DFT results

At the DFT-LDA level, PbSiP2 (P3m1) shows a V/N of 25.2 Å³ per atom. According to r2SCAN meta-GGA, Tl2Pb2CuO6 (I4/mmm) (at 2.5 GPa) has a V/N of 14.6 Å³ per atom. At the r2SCAN meta-GGA level, eta-AuSn4 (Ccce) (-2.25% biaxial strain in the (001) plane) shows a V/N of 24.7 Å³ per atom. When unstrained AuSn4 (Aea2) is measured, the volume is 24.84 Å³/atom (diffraction). According to PBE+D3(BJ), zinc-blende CdTe (+2.4% biaxial strain in the (001) plane) has a V/N of 35.3 Å³ per atom. As measured, unstrained CdTe (F-43m) has a volume of 34.01 Å³/atom (diffraction). At the GGA-PBEsol level, simple cubic Bi (Pm-3m) shows a V/N of 33.4 Å³ per atom. When Bi (R-3m) is measured, the volume is 35.38 Å³/atom (diffraction). According to GGA-PBE, GaInAsSb (R3m) has a V/N of 29.8 Å³ per atom. According to PET-OMat-S (machine-learned potential), AgAu2Sb (R-3m) (at 4.5 GPa) has a V/N of 19.3 Å³ per atom. At the PET-OMAD-S+D3(BJ) (machine-learned potential) level, Ga8N5P3 (P3m1) (+1.5% biaxial strain in the (0001) plane) shows a V/N of 14.2 Å³ per atom. At the r2SCAN meta-GGA level, Li2VNbO6 (P4/m) shows a V/N of 10.4 Å³ per atom. According to GGA-PBE, NaMnO2 (P-1) (-0.5% uniaxial strain along [001]) has a V/N of 11.2 Å³ per atom. In experiments on unstrained NaMnO2 (C2/m), the volume is 10.70 Å³/atom (diffraction). According to PBE+U, KAlVO4 (Cm) has a V/N of 16.8 Å³ per atom. According to GGA-PBE, B-type Y2O3 has a V/N of 14.0 Å³ per atom. Experimentally, Y2O3 (Ia-3) has a volume of 14.81 Å³/atom (diffraction). According to GGA-PBEsol, chalcopyrite In0.5Ga0.5P has a V/N of 22.6 Å³ per atom. According to GGA-PBEsol, Ga3NPAs (P3m1) has a V/N of 17.9 Å³ per atom. At the GGA-PBE level, ordered Ge0.7Si0.3 (R3m) (at 0.5 GPa) shows a V/N of 22.5 Å³ per atom. At the PET-OMAD-S (machine-learned potential) level, HgCdS2 (P63mc) shows a V/N of 25.0 Å³ per atom. At the rigid-ion Morse (force field) level, Ba3ZrTi2O9 (Pmm2) (remark: doubtful) shows a V/N of 13.5 Å³ per atom. At the DFT-LDA level, SnMoS2Se2 (P3m1) (+1.6% biaxial strain in the (0001) plane) shows a V/N of 20.5 Å³ per atom. At the GGA-PBE level, MgGeO3 (R32) (at 2 GPa) shows a V/N of 9.9 Å³ per atom. In the lab, MgGeO3 (C2/c) at ambient pressure shows a volume of 10.88 Å³/atom (293 K, diffraction). At the SevenNet-l3i5 (machine-learned potential) level, ordered In0.5Ga0.5N (Cm) (-0.5% uniaxial strain along [001]) shows a V/N of 13.8 Å³ per atom. At the GGA-PBEsol level, Ni6GeSi (P4/mmm) (-2% biaxial strain in the (001) plane) shows a V/N of 10.5 Å³ per atom. At the PW91 level, ordered MgS0.5Se0.5 (F-43m) shows a V/N of 24.9 Å³ per atom. At the GGA-PBE level, Nb4VSi (P4/mcc) shows a V/N of 16.9 Å³ per atom. According to GGA-PBEsol, Ga2AlN2Sb (Imm2) has a V/N of 17.1 Å³ per atom. According to optB88-vdW, Pt2NBr (P-4m2) has a V/N of 17.2 Å³ per atom. At the GGA-PBE level, ZnSiO3 (R32) shows a V/N of 9.1 Å³ per atom. Measurements on ZnSiO3 (C2/c) find a volume of 11.05 Å³/atom (diffraction). At the PET-OMat-S (machine-learned potential) level, GaPt7 (Fm-3m) shows a V/N of 15.5 Å³ per atom. At the rigid-ion Morse (force field) level, ZrSi2O6 (C222) (+3% biaxial strain in the (001) plane) shows a V/N of 18.0 Å³ per atom. According to GGA-PBEsol, LiMgAuSn (F-43m) has a V/N of 18.0 Å³ per atom. Experiment gives it a volume of 16.89 Å³/atom (diffraction). According to PET-MAD-S 1.6+D3(BJ) (machine-learned potential), InAl2GaS6 (R3) (+1.2% biaxial strain in the (11-20) plane) has a V/N of 18.6 Å³ per atom. At the r2SCAN meta-GGA level, K3InCl6 (Fm-3m) (at 1.5 GPa) shows a V/N of 29.9 Å³ per atom. Experimentally, K3InCl6 (P21/c) at ambient pressure has a volume of 27.65 Å³/atom (295 K, diffraction). At the r2SCAN meta-GGA level, AgCu2Sn (R-3m) (at 4.5 GPa) shows a V/N of 15.2 Å³ per atom.